First-principles data

Within r2SCAN meta-GGA, FeCo3Ni2 in Amm2 is found to have a theoretical band gap Eg of 0.00 eV.

GaCu₂Ag in P4/mmm (in the AuCu₂Ag lattice) was studied in HSE06 hybrid DFT, where its theoretical band gap Eg equals 0.00 eV.

Within r2SCAN meta-GGA, Cu4ZnCdSi2S4Se4 in P1 is found to have a direction-averaged hole mass mh (harmonic mean) of 0.480 m_0.

KIrSe₂ in R3̄m was studied in DFT-LDA (remark: without LO-TO splitting), where its highest Γ-point phonon frequency equals 226 1/cm.

Within DFT-LDA, AlB2-type CrB2 in P6/mmm (+1.5% biaxial strain in the (0001) plane) is found to have a theoretical band gap Eg of 0.00 eV. As measured, unstrained CrB2 (P6/mmm) has a band gap of 0 eV (a metal, no gap).

MgBeSi₂P₄ in I4̄ was studied in HSE06 hybrid DFT, where its average electron effective mass equals 0.36 m_0.

ErSeBr in Pmmn was studied in TASK (remark: not the ground state), where its total magnetic moment per atom equals 1.00 μB/atom.

RuPd3Co2 in P3m1 was studied in r2SCAN meta-GGA, where its volume equals 13.6 A^3/atom.

Hf₂Mo₂TiO₁₀ in R3m was studied in TPSS, where its total magnetic moment per atom equals 0.27 μB/atom.

Ni₆AlGaSi₄ in P6/mmm was studied in HSE06 hybrid DFT, where its volume equals 12.8 A^3/atom.

Within PBEsol+DMFT, TaNi2P2 in P-3m1 is found to have a largest persistent d-electron local moment in the paramagnet of 0.053 μB, a max. d-shell μ_inst of 0.980 μB and a quasiparticle mass renormalization of 1.157.

Within PBEsol0, LiYTi2O6 in R3 (+0.5% uniaxial strain along [11-20]) is found to have a theoretical lowest direct band-gap energy E_dir of 5.575 eV.

SiGe₇ in P4̄m2 (under uniaxial strain of -3% in the [001] direction) was studied in Tersoff (force field), where its volume equals 22.0 A^3/atom.

Bi₃SbSe₂Te₄ in Pm (+2% (010) biaxial strain, out-of-plane dimension fixed) was studied in r2SCAN50, where its theoretical band gap Eg equals 2.37 eV.

Ta₃In₂Se₆ in R32 was studied in r2SCAN meta-GGA, where its density of states within about 0.4 eV of the Fermi energy equals 0.311 states/eV per atom.

Within TASK, ZrPtS4 in P2/m (+1% uniaxial strain along [001], other dimensions held) is found to have an average electron effective mass of 0.50 m_0.

21R-SiC was studied in r2SCAN meta-GGA, where its volume equals 10.3 A^3/atom. In the lab, SiC (P3m1) shows a volume of 10.34 Å³/atom (diffraction).

Within MACE-MPA-0 (machine-learned potential), Gd₃TiO in P4̄m2 is found to have a Hill shear modulus of 35.89 GPa, a Young's modulus (Voigt–Reuss–Hill average) of 92.22 GPa, a maximum phonon frequency at Γ (simulation cell) of 380.6 1/cm, a polycrystalline Poisson's ratio ν (Hill average) of 0.285, a longitudinal wave velocity of the polycrystalline aggregate of 3.890 km s⁻¹ and an isotropic aggregate VS of 2.134 km s⁻¹.

Within DFT-LDA, HgAl2Te4 in P-42m is found to have a theoretical band gap Eg of 0.84 eV.

LaIr₂Ga₂ in P4/nmm was studied in PET-OMat-S (machine-learned potential), where its B0 equals 130 GPa.

scheelite-type BaMoO₄ (under uniaxial strain of -3% in the [100] direction) was studied in HSE06+BSE, where its lowest direct exciton binding energy equals 2.014 eV, its spectral position of the lowest-energy bright exciton equals 3.995 eV and its n(589 nm) with excitonic effects equals 1.943.

Sn3SSeTe in Cm was studied in GGA-PBEsol (remark: without LO-TO splitting), where its highest Γ-point phonon frequency equals 191 1/cm.

RuZrNbN2 in R3m was studied in AM05, where its theoretical band gap Eg equals 0.00 eV.

Within MACE-MPA-0 (machine-learned potential), Hf₈In in I4/mmm is found to have a volume of 22.1 A^3/atom.

BaVMnP₂ in I4̄m2 (-0.75% (001) biaxial strain) was studied in PBEsol+DMFT, where its largest persistent d-electron local moment in the paramagnet equals 1.735 μB and its max. d-shell μ_inst equals 2.518 μB.

C₂₈H₁₆S₂ in P2₁/c was studied in PET-OMAD-S+D3(BJ) (machine-learned potential) (remark: without LO-TO splitting), where its highest Γ-point phonon frequency equals 3136 1/cm.

Within r2SCAN+rVV10, Ni₂Cu₂Al₃ in I4mm is found to have a volume of 12.0 A^3/atom.

LiCd₂GaTe₄ in I4̄ was studied in GGA-PBEsol, where its Debye characteristic temperature from elastic data equals 168.3 K.

TaCoNi₂ in P4/mmm was studied in r2SCAN meta-GGA, where its B0 equals 252 GPa.

Within r2SCAN meta-GGA, In₅AlP₄As₂ in P3m1 is found to have a density of 4.710 g/cm^3, an average nearest-neighbor distance of 2.528 Å, a lattice parameter along the a axis of 4.170 Å, a c lattice constant of 20.48 Å and an avg. NN distance at the As site (4 neighbors) of 2.604 Å.

C₈H₁₀ in P2₁/c (at 1 GPa) was studied in HSE06+D3, where its lattice parameter along the a axis equals 5.348 Å, its cell length b equals 14.10 Å, its c lattice constant equals 8.581 Å, its density equals 1.218 g/cm^3, its average nearest-neighbor distance equals 1.103 Å and its shortest bond length from H to its first coordination sphere equals 1.080 Å. Measurements on C8H10 (P21/c) find a = 5.614, b = 14.97 Å (160 K, X-ray diffraction, on the paper's own axes).

Mn₆GaGe in P4/mmm was studied in PBEsol+DMFT (remark: not the ground state), where its theoretical band gap Eg equals 0.00 eV.